r²SCAN+D3(BJ) predicts that sulphur (space group Cmme) (under 1 GPa) has a theoretical E_gap of 1.1 eV. Experiment gives S (orthorhombic, Fddd) at ambient pressure a band gap of 2.6 eV.

HSE06 predicts that CsKNa2Te2 (space group P4mm) has a theoretical E_gap of 2.7 eV.

r²SCAN predicts that wurtz-kesterite CZSiS (-1.2% isotropic strain within the (100) plane) has a theoretical E_gap of 2.2 eV. In experiments on unstrained Cu2ZnSiS4 (wurtz-stannite, Pmn21), the band gap is 2.99 eV (indirect, E perpendicular to c, extrapolated to 0 K).

PBEsol gives CdAl2S4 (space group P-42m) a theoretical E_gap of 2.4 eV. Measurements on CdAl2S4 (I-4) find a band gap of 3.94 eV (single crystal, 85 K, transmittance and reflectance).